formula; symmetry; system; experiment; method; remark; result
Mg6S5Se; P31m; -; -; HSE06@PBE; -; theoretical bandgap 4.28 eV
monoclinic AlNbO4; -; (100) surface plane, 17.5-Å-thick slab; -; PBE0@PBE; -; VBM depth below vacuum 9.28 eV
Ni3Pt; C2/m; -; -; DFT (PBE); -; "average DOS within approximately ±0.2 eV of the Fermi level 1.571 states/eV per atom; degree of spin polarisation around E_F -72.76 %; maximum site-projected spin moment 0.741 μ_B"
ordered Sc0.5Al0.25In0.25N; P2/m; aluminum-site titanium, 1/4 substitution; -; optB88-vdW; -; "theoretical largest energy gap near the Fermi level 1.004 eV; theoretical energy gap between occupied and unoccupied states 0.000 eV"
Ge2Hf3; P4/mbm; (100) surface plane, 14.2-Å-thick slab; bulk Ge2Hf3 (P4/mbm): band gap = 0 eV (metallic, no gap); rVV10; -; theoretical bandgap 0.00 eV
ordered PbSn2S1.5Se1.5; Pm; neutral selenium antisite on the lead site (next to 5 S and 1 Se), cell size N_atoms = 24; -; DFT (r2SCAN); -; "theoretical largest energy gap near the Fermi level 0.228 eV; theoretical energy gap between occupied and unoccupied states 0.000 eV"
Au3AsS3; R3c; -; -; DFT (PBEsol); -; average volume per atom 20.6 Å3/atom
B6Mg2Mn; C2/m; (001) surface plane, 6.2-Å-thick slab; -; DFT (PBE); -; magnetic moment 0.25 μ_B/atom
chalcopyrite-type GeP2Zn; -; (110) surface plane, 3.8-Å-thick slab; bulk GeP2Zn (chalcopyrite, I-42d): smallest direct gap = 2.37 eV (300 K, A transition, pseudodirect material); PBE0@PBE; -; theoretical E_g^dir 2.819 eV
AlF3; Pm-3m; -; -; vdW-DF-cx; doubtful; hole conductivity effective mass (directional harmonic mean) 2.262 m0
CHf4N2; I4/mmm; (100) surface plane, 6.7-Å-thick slab; -; DFT (r2SCAN); -; average DOS within approximately ±0.2 eV of the Fermi level 0.438 states/eV per atom
ordered Ga0.75Al0.25As0.5P0.5; P1; gallium-site lead (site 3 of 3), 1/12 substitution; -; PET-OMat-S (machine-learned potential); -; energy of substitution 1.65 eV